DFT results

HfTaVN3 (space group P3m1)
functional: PBEsol
theoretical band gap: 0.0 eV

2H-GaAgO<sub>2</sub>
functional: PBE+D4
volume: 12 Å³/atom
measured: GaAgO2 (Pna21): volume = 13.59 Å³/atom (293 K, diffraction)

orthorhombic Al<sub>6</sub>NiCoRu (space group #44)
functional: r2SCAN
density of states within about 0.2 eV of the Fermi level: 0.531 states/eV per atom

monoclinic MoWCr<sub>2</sub>N<sub>4</sub> (space group #8)
functional: PBE
volume: 9 Å³/atom

In2Al2BN5 (space group R3m)
functional: PBE
theoretical band gap: 0.4 eV

tetragonal GaCd<sub>2</sub>CuS<sub>4</sub> (space group #121), under biaxial strain of -3.6% in the (100) plane, other dimensions fixed
functional: PET-MAD-S 1.6 (machine-learned potential)
lowest optical phonon at the zone centre (negative if imaginary): 44.93 cm⁻¹

orthorhombic AlInPSb (space group #25), at the lattice parameters of InGaPSb
functional: PBEsol
bulk modulus: 61 GPa

orthorhombic Al<sub>4</sub>PAs<sub>3</sub> (space group #25), +2% biaxial strain parallel to (001)
functional: PBEsol
remark: without LO-TO splitting
highest zone-center phonon frequency: 403 cm-1

tetragonal AlNO<sub>4</sub> (space group #82)
functional: PBE
lowest optical phonon at the zone centre (negative if imaginary): 176.4 cm⁻¹
mean electronic relative permittivity: 2.700
long-wavelength refractive index (mean over directions): 1.643
birefringence (extraordinary less ordinary index): 0.000

orthorhombic NiCoFe<sub>2</sub> (space group #47)
functional: WC
net magnetic moment: 1.7 μB/atom

Fe2Pt3Ni3 (space group Cmmm), at 20 GPa
functional: LDA
density of states within about 0.2 eV of the Fermi level: 0.992 states/eV per atom
spin polarisation near the Fermi level: -49.31 %
largest spin moment on one atom: 2.866 μB

P<sub>2</sub>SeS<sub>2</sub>, sheet
functional: PBE
theoretical band gap: 2.2 eV

monoclinic Ni<sub>2</sub>PdPtGe<sub>4</sub> (space group #6), +0.75% biaxial strain parallel to (001)
functional: PBEsol
longest distance from Pt to its first shell of neighbours: 2.911 Å
strain normal to the (001) plane: -0.911 %

orthorhombic CeNO<sub>4</sub> (space group #63), +1.5% uniaxial strain parallel to [100]
functional: PBE
volume: 17 Å³/atom

zincblende CdTe
functional: PBEsol
theoretical smallest direct gap: 0.644 eV
measured: band gap = 1.44 eV (β, 300 K)

trigonal Ni<sub>2</sub>SeTe (space group #164), at the lattice parameters of Cr<sub>2</sub>SeTe
functional: PW91
remark: doubtful
density of states within about 0.2 eV of the Fermi level: 1.046 states/eV per atom

trigonal InAgOS (space group #156)
functional: PBE
remark: doubtful
mean Fermi velocity: 2.852 10⁵ m/s

orthorhombic Ni<sub>3</sub>PtSi<sub>4</sub> (space group #36)
functional: WC
density of states within about 0.4 eV of the Fermi level: 0.285 states/eV per atom

monoclinic Nb<sub>2</sub>Ta<sub>2</sub>CN<sub>3</sub> (space group #8)
functional: PBEsol
density of states within about 0.2 eV of the Fermi level: 0.315 states/eV per atom

rutile TiO<sub>2</sub>, applied [001]–[100] shear of +1.5%
functional: HSE03
theoretical band gap: 3.1 eV
measured: unstrained TiO2 (rutile, P42/mnm): band gap = 3.0 eV

trigonal GeBi<sub>2</sub>Sb<sub>2</sub>Se<sub>7</sub> (space group #156)
functional: PBEsol
remark: doubtful: it includes the strain energy of another functional's geometry
formation energy: -0.3 eV/atom

monoclinic NiPS<sub>3</sub> (space group #12), +0.5% biaxial strain parallel to (001)
functional: r2SCAN+rVV10
lattice constant a: 5.828 Å
lattice constant b: 10.10 Å
lattice constant c: 6.613 Å
density: 3.319 g/cm³
mean distance to the nearest neighbour: 2.116 Å
shortest distance from P to its first shell of neighbours: 2.032 Å
measured: NiPS3 (C2/m): a = 5.81 Å (on the paper's own axes)

KLi2AuO2 (space group P1)
functional: PBE
formation energy: -1.2 eV/atom

rhombohedral Ni<sub>12</sub>YB<sub>6</sub> (space group #166)
functional: PBE
formation energy: -0.4 eV/atom